Simulation summary

PBEsol gives hexagonal CdS [P6₃mc, No. 186] a mean atomic volume of 24.7 A^3/atom. Experimentally, CdS (F-43m) has a volume of 24.81 Å³/atom (diffraction).

LDA predicts that epsilon-Cu₃Sn [Pmmn, No. 59] (-2.4% (001) biaxial strain) has a mean atomic volume of 13.3 A^3/atom. As measured, unstrained Cu3Sn (Pmmn) has a volume of 14.05 Å³/atom (diffraction).

PBE gives TaPO [P21/c] a mean atomic volume of 14.5 A^3/atom.

LDA predicts that Sn2GeC [Pm] has a mean atomic volume of 20.3 A^3/atom.

r2SCAN gives monoclinic Zr₂As₃NS₁₂ [Pm, No. 6] a mean atomic volume of 25.3 A^3/atom.

PBE gives cubic RuSi₂ [Fm3̄m, No. 225] a mean atomic volume of 15.3 A^3/atom.

PBE predicts that Ho6Hf3Fe4P [P63/mmc] has a mean atomic volume of 20.8 A^3/atom.

PBEsol gives famatinite Cu₃SbS₄ a mean atomic volume of 19.0 A^3/atom. Experiment gives it a volume of 19.49 Å³/atom (diffraction).

PET-OMAD-S (machine-learned potential) predicts that trigonal SnGeSi [P3m1, No. 156] has a mean atomic volume of 25.4 A^3/atom.

PBEsol predicts that cubic SrLa [Pm3̄m, No. 221] has a mean atomic volume of 42.0 A^3/atom.

TPSS predicts that B2 TiAu [Pm3̄m, No. 221] has a mean atomic volume of 17.2 A^3/atom. In experiments on TiAu (Pm-3m), the volume is 17.23 Å³/atom (diffraction).

PBEsol gives rhombohedral AgCu₂Sn [R3m, No. 160] a mean atomic volume of 15.5 A^3/atom.